Crystal  Space group  Case  Theory  Remark  Top optical phonon [cm⁻¹]  experimental value
NiCuSb2  P-3m1, trigonal  -  LDA  without LO-TO splitting  239  -
lead hafnium oxide (PbHfO3)  R3m, rhombohedral  -  PBEsol  without LO-TO splitting  579  -
SnGe5C2  R3m, rhombohedral  -  PET-MAD-S 1.6 (machine-learned potential)  without LO-TO splitting  883  -
Sc3CuO6  P-1, triclinic  +3% biaxial strain in the (010) plane  r2SCAN  without LO-TO splitting  668  -
Li2IrSb  F-43m, cubic  -  PBEsol  without LO-TO splitting  398  -
Mg3SSe2  Immm, orthorhombic  -  r2SCAN  without LO-TO splitting  260  -
lutetium oxysulphide (Lu2O2S)  P6_3/mmc, hexagonal  -  PET-OMat-S+D3(BJ) (machine-learned potential)  without LO-TO splitting  542  -
Rb2TeS2  Cmc2_1, orthorhombic  +2% biaxial strain in the (001) plane  PBEsol  without LO-TO splitting  315  -
Bi2Sb2SSeTe4  Cm, monoclinic  +2% uniaxial strain along [001], other dimensions held  r2SCAN+D3(BJ)  without LO-TO splitting  219  -
BSeF  Amm2, orthorhombic  on the lattice of BSF  HSE06+D3  without LO-TO splitting  1371  -
H5NCl2  Imm2, orthorhombic  -  PBEsol+D3(BJ)  without LO-TO splitting  3117  -
CaMn3O6  R3, rhombohedral  -  PET-OMat-S (machine-learned potential)  without LO-TO splitting  598  -
PbSr3S4  P4/mmm, tetragonal  -  LDA  without LO-TO splitting  246  -
strontium disulfide (SrS2)  I4/mcm, tetragonal  -  r2SCAN  without LO-TO splitting  485  SrS2 (C2/c): highest zone-centre phonon 474 cm⁻¹ (nanostructure, Raman)
Sr2IrRhN2  Pmmm, orthorhombic  -  MACE-MPA-0 (machine-learned potential)  without LO-TO splitting  532  -
CsKRb2Mg4Bi4  I4mm, tetragonal  on the lattice of CsKRb2Mg4Sb4  r2SCAN  without LO-TO splitting  260  -
KGaSe2  C2/c, monoclinic  +1.6% biaxial strain in the (001) plane  PBEsol  without LO-TO splitting  280  -
In3P2As  Pmm2, orthorhombic  -  PET-OMAD-S (machine-learned potential)  without LO-TO splitting  328  -
Hf2SnS3Se3  P3m1, trigonal  -3% biaxial strain in the (0001) plane  r2SCAN+D3(BJ)  without LO-TO splitting  372  -
In2Ga2N3As  Pmm2, orthorhombic  +2.4% biaxial strain in the (010) plane  r2SCAN  without LO-TO splitting  542  -
ScTiNi4  F-43m, cubic  -  PET-OMat-S (machine-learned potential)  without LO-TO splitting  369  -
IrIn6  P4/mmm, tetragonal  -1.5% biaxial strain in the (110) plane  PET-MAD-S 1.6 (machine-learned potential)  without LO-TO splitting  171  -
InGaAl4N3P3  Cm, monoclinic  -  PBEsol  without LO-TO splitting  693  -
LiTaSe2  P-6m2, hexagonal  -  PBEsol  without LO-TO splitting  266  -